[r2SCAN] monoclinic RhGeS in P2_1/c, #14: V/N = 16.5 Å3/atom
[r2SCAN] beta-LuAlB4: elastic shear modulus = 161.8 GPa, tensile modulus = 377 GPa
[r2SCAN] tetragonal Cs4GeO4 in P-42_1c, #114: mass per unit volume = 4.84 g/cm3, atomization energy per atom = 3.69 eV per atom
[r2SCAN] hexagonal cesium tantalum telluride CsTaTe3 in P6_3/mmc, #194: formation energy = -0.75 eV per atom
[r2SCAN] tetragonal ruthenium vanadium antimonide Ru2VSb in I4/mmm, #139, NSP calculation: formation energy = -0.15 eV per atom
[PBE] perovskite KVF3 in Pm-3m: largest local moment = 2.20 μ_B, saturation magnetisation μ_0M_s = 0.00 T, energy by which FM order is favored over the best competing order = -63 meV per magnetic atom
[r2SCAN+rVV10] tetragonal rubidium chromium fluoride RbCrF4 in P4/mbm, #127: net magnetization = 0.00 μ_B/atom
[r2SCAN] monoclinic KIn(CN2)2 in C2/c, #15: net magnetization = 0.00 μ_B/atom
[r2SCAN] Heusler Rh2MnAl: mass per unit volume = 8.79 g/cm3, decomposition energy (negative if stable) = -13 meV per atom, atomization energy per atom = 5.27 eV per atom, total density of states (TDOS) at E_F = 0.47 per eV per atom
[PBE] Rh5Te in P4/nmm: V/N = 17.9 Å3/atom
[PBE] monoclinic barium ytterbium fluoride BaYb2F8 in C2/m, #12: mass per unit volume = 6.76 g/cm3, decomposition energy (negative if stable) = -17 meV per atom, atomization energy per atom = 5.04 eV per atom [experiment: density = 6.99 g/cm³ (single crystal)]
[r2SCAN+rVV10] tetragonal Y2O2Te (yttrium oxytelluride) in I4/mmm, #139: net magnetization = 0.00 μ_B/atom
[HSE06] InTeI in P21/c: calculated smallest valence-to-conduction band separation at the same k-point = 2.31 eV
[PBE] K2NaAlH6 in Fm-3m: elastic shear modulus = 21.3 GPa, tensile modulus = 51 GPa
[r2SCAN+rVV10] monoclinic NaAu2AsP2 in C2/c, #15: elastic shear modulus = 22.5 GPa, tensile modulus = 60.1 GPa
[r2SCAN] LaYCu2Ge2 in P-3m1: net magnetization = 0.00 μ_B/atom
[PBEsol+U+V (U and V by linear response)] monoclinic KFeS2 (potassium dithioferrate) in P2_1/c, #14, element: Fe: largest magnetic moment on any atom calculated with PBEsol+U+V = 3.51 μ_B
[r2SCAN+rVV10] tetragonal Ba2Ca2Sb2O in I4/mmm, #139: net magnetization = 0.00 μ_B/atom
[HSE06] PbF2 in P-62m: calculated smallest valence-to-conduction band separation at the same k-point = 4.52 eV, mass per unit volume = 8.60 g/cm3, decomposition energy (negative if stable) = 46 meV per atom [experiment: PbF2 (Fm-3m): band gap = 5.84 eV (298 K, reflectance); PbF2 (phase not stated): density = 8.2 g/cm³ (given as relative density)]
[the learned potential PET-MAD, at its own relaxed structure and not DFT's] hexagonal PdBi intermetallic in P6_3/mmc, #194: volume after relaxation with a machine learning potential = 22.64 Å3/atom, MLFF-predicted E_form after MLFF relaxation = -0.303 eV per atom, machine-learned force field energy above the hull of competing phases at MLFF-optimised geometries = -27 meV per atom [experiment: volume = 22.04 Å³/atom (diffraction)]
[r2SCAN] monoclinic aluminum tungsten nitride AlW3N6 in C2/m, #12: formation energy = -0.69 eV per atom
[r2SCAN] rhombohedral gold beryllium silicide Au6BeSi in R-3, #148, NSP calculation: elastic shear modulus = 12 GPa, tensile modulus = 34 GPa
[r2SCAN] tetragonal strontium lutetium beryllium oxide SrLu2BeO5 in I4/mcm, #140, NSP calculation: mass per unit volume = 8.64 g/cm3, atomization energy per atom = 6.62 eV per atom
[r2SCAN] Ba2Rh9In7 in P6mm, no spin: incompressibility = 99 GPa